According to DFT (r2SCAN), AlSi2B4O5N4(OH) (space group P-1, triclinic) has a volume of 10.1 Å³/atom. At the DFT (r2SCAN) level, NaMo2O5 (space group C2/m, monoclinic) shows a bulk modulus of 125 GPa. According to DFT (r2SCAN), Ni9Rh2O13 (space group C2/m) has a volume of 9.8 Å³/atom. According to DFT (r2SCAN), GeNb2MoS6 (space group P6322) has a net moment of 0.00 μB/atom. At the hybrid DFT (HSE06) level, HfW2O8 (space group P213) shows a volume of 17.6 Å³/atom. At the DFT (r2SCAN) level, KBa3Al5SiO12Te (space group P2, monoclinic) shows a bulk modulus of 89 GPa. According to the study of a defect (r²SCAN+rVV10, against HSE06's band edges, with one trapped carrier's self-interaction removed), Be on Al's site in chalcopyrite AgAlS2 (space group I-42d) has a defect's formation energy in mid-gap, under the growth that favours it of 0.11 eV. According to G₀W₀@r²SCAN (with r²SCAN's spin-orbit coupling added), Bi5As11O23 (space group P1, triclinic) has a theoretical least direct gap by G0W0 with spin-orbit coupling of 3.65 eV and a theoretical excess of the least direct gap over the band gap by G0W0 with spin-orbit coupling of 0.03 eV. At the hybrid DFT (HSE06) level, Sn7Ge3O20 (space group P2/c, monoclinic) shows a theoretical band gap of 3.30 eV. At the DFT (r2SCAN) level, a (411) slab of NiZn4 (space group Im-3m, cubic) (spin-restricted) shows a surface energy of 1.13 J/m2. According to hybrid DFT (HSE06), Sr2WO5 (space group Pnma, orthorhombic) has a theoretical band gap of 4.44 eV. Measurements on Sr2WO5 (Pna21) find a band gap of 4.0 eV (powder, UV-vis diffuse reflectance). According to HSE06, as a correction to r²SCAN+rVV10, a (01-12) slab of LiAgF6 (space group R-3, rhombohedral) (atoms: as cut) has an ionisation energy by HSE06 of 11.50 eV and an electron affinity by HSE06 of 8.14 eV. At the RPBE level, the (100) surface of Zr3Ni5Pd4 (space group Amm2) shows an adsorption energy of H by RPBE of -0.62 eV, an adsorption energy of CO by RPBE of -1.45 eV and an adsorption energy of H less that of CO by RPBE of 0.83 eV. According to hybrid DFT (HSE06), MgCdS2 (space group P-4m2) has a net moment of 0.00 μB/atom. According to DFT (r2SCAN), NaLi11Cu6Sn5Ge (space group P3m1, trigonal) has a net moment of 0.00 μB/atom. According to r²SCAN+rVV10, Hf7Ni8Sn4Sb4 (space group I-4m2) has a volume of 19.0 Å³/atom. According to DFT (r2SCAN), LaTa8C8 (space group Cmmm, orthorhombic) has a shear modulus of 76 GPa and a Young's modulus of 198 GPa. According to DFT (r2SCAN), La3Cr2N6 (space group I4/mmm, tetragonal) has a volume of 13.5 Å³/atom. According to r²SCAN+rVV10, Rb8Hg2In5VTe16 (space group P-42m) has a density of 5.48 g/cm³, an energy above competing phases of 38 meV/atom and a cohesive energy of 2.87 eV/atom. At the DFT (r2SCAN) level, Lu2Mn3O7 (space group Pnnm, orthorhombic) shows a density of 7.18 g/cm³, an energy above competing phases of 12 meV/atom and a cohesive energy of 6.01 eV/atom. At the r²SCAN+rVV10, against HSE06's band edges level, a Si(P) center in Mg2P2Se6 (space group C2/m, monoclinic) (remark: relaxed again to a c axis 9% shorter than its try's) shows a defect's donor level, below the conduction-band bottom of 2.87 eV, a dopant acceptor level above the valence-band top of 0.14 eV and a defect's deepest level, from the nearer band edge of 0.14 eV. According to hybrid DFT (HSE06), Ba3Si2Te6 (space group R-3c, rhombohedral) has an energy of formation of -1.21 eV/atom. According to hybrid DFT (HSE06), Ag2Nb2MoO8F2 (space group Aem2, orthorhombic) has a theoretical least direct gap of 2.67 eV and a theoretical band gap with spin-orbit coupling of 2.56 eV. According to DFT (r2SCAN), Sc3Fe5Co (space group P-3m1, trigonal) has a density of 6.02 g/cm³, an energy above competing phases of -5 meV/atom, a cohesive energy of 4.69 eV/atom and a states at Fermi level of 0.25 per eV per atom. According to r²SCAN+U, La10Zn6O21 (space group Ima2, orthorhombic) has a volume of 14.0 Å³/atom. According to DFT (r2SCAN), the (001) surface of LaCo3Al3 (space group P4/nmm) has a surface energy of 0.44 J/m2. At the r²SCAN+rVV10 level, RaAc9Sb6Te3Se (space group P4/mmm) shows a shear modulus of 29 GPa and a Young's modulus of 73 GPa. According to DFT (r2SCAN), LiAcMo6Se6S2 (space group P-1, triclinic) has an electronic permittivity by r2SCAN of 11.82. At the r²SCAN+rVV10 level, Y3Bi5O8I8 (space group Cmm2, orthorhombic) shows a volume of 24.2 Å³/atom. According to PET-MAD, by classical dynamics, ScRh3Ge2 (space group Imma, orthorhombic) (temperature: 1600) has a mean linear thermal expansion from 300 K to 1600 K in dynamics under a universal potential of 13.1 10⁻⁶/K. According to DFT (r2SCAN), KWO3 (space group P6_3/mmc, hexagonal) has a volume of 13.5 Å³/atom. According to r²SCAN+D4, a (010) slab of Au5Bi2Sb4 (space group C2/c, monoclinic) has a surface energy of 0.58 J/m2.